formula	space group	case	method	remark	result	expt.
RuIrSi$_{4}$	R$\bar{3}$m	biaxial ε$_{∥}$ = -0.5%, (0001) plane	DFT (PBE)	-	calculated E$_{gap}$ 0.00 eV	-
YAlO3	R-3c	+1.5% biaxial strain in the (0001) plane	PW91	-	E(ε) − E(0) 6.598 meV per atom; average in-plane stress (tensile positive) 6.812 GPa	-
hcp elemental cadmium	-	uniaxial [11$\bar{2}$0] strain of +0.75%	PET-MAD-S 1.6 (machine-learned potential)	-	cell volume per atom 22.2 Å3/atom	unstrained Cd (P63/mmc): volume = 21.59 Å³/atom (diffraction)
rock-salt SnS	Fm-3m	-	r2SCAN+rVV10	-	Debye temperature from elastic wave velocities 293.1 K	SnS (phase not stated): Debye temperature = 270 K (80 K)
CdHgSTe	R3m	biaxial ε$_{∥}$ = -1.5%, (0001) plane	PET-OMAD-S (machine-learned potential)	-	E(ε) − E(0) 3.093 meV per atom; average in-plane stress (tensile positive) -1.135 GPa	-
PbZnTe2	P63mc	-	r2SCAN+rVV10	-	formation enthalpy -0.41 eV per atom	-
Ta2O5	Pmmn	-1% biaxial strain in the (100) plane	r2SCAN+D3(BJ)	doubtful: the cell's symmetry or starting geometry may have kept it from a lower structure	hole conductivity effective mass (directional harmonic mean) 2.169 m_e	-
MgGa2As2	R-3m	-	WC	-	average DOS within approximately ±0.2 eV of the Fermi level 0.087 states/eV per atom	-